Calculated properties

compound, symmetry, case, functional, remark, result, experiment
ScSbSeTe2, -, sheet, rSCAN, -, theoretical band gap 1.26 eV, -
NbWS2Se2, -, "sheet, +0.75% biaxial strain in its plane", r2SCAN+SOC, doubtful, electron work function 5.51 eV, -
Er1 Zn5, No. 191, -1.5% strain applied along the [0001] axis, DFT (PBE), "doubtful: the cells may be in different spin or electronic states, so their differences needn't come from the stated change", volume per atom 17.3 Å³/atom, unstrained Er1 Zn5 (P6/mmm): volume 17.54 Å³/atom (diffraction)
GaAl7N8, Cm, at 7.5 GPa, PBEsol+D3(BJ), -, theoretical min. direct gap 4.075 eV, -